| crystal | symmetry | system | functional | remark | largest spin moment on one atom [μB] | measured |
|---|---|---|---|---|---|---|
| GdGa2AlO6 | Cm | constrained to the InGa2AlO6 lattice | PBE | - | 6.759 | - |
| Li2Co2Ge2O7 | Ama2 | - | PBE+U | - | 2.680 | - |
| LiFeF4 | I4_1/amd | - | PBE+U | not the ground state | 4.486 | - |
| CrTiCN | Pm | - | HSEsol | - | 2.662 | - |
| BaFe9As2P3 | P6_3/mmc | - | PBE | - | 1.650 | - |
| Na4FeO3 | Cc | - | LDA+U | - | 3.678 | - |
| LiCoHf2F11 | C2/m | - | r2SCAN | - | 2.790 | - |
| Co2Cr3O8 | P6_3mc | - | r2SCAN | - | 2.690 | - |
| KBaCrO3 | Cmce | - | r2SCAN | - | 2.820 | - |
| cubic perovskite KNiF3 | Pm-3m | - | PBE | - | 1.540 | ordered moment 1.9 μB (perovskite, for Ni, neutron diffraction) |
| ScMn2Al9 | P6/mmm | - | PBE | - | 1.610 | - |
| Fe3B2O6 | Pnnm | - | r2SCAN | - | 3.650 | - |
| Sn5ZrCr4O15 | Cmm2 | - | r2SCAN | - | 2.760 | - |
| La2CoTiO6 | P4/mmm | - | RPBE | doubtful | 0.752 | La2CoTiO6 (P21/c): ordered moment 2.88 μB (for Co, 1.5 K, neutron powder diffraction) |
| Sr2MnTeO6 | C2/m | - | PBE | - | 4.333 | - |
| CoZnCrO4 | Imma | - | PBE+U | - | 2.920 | - |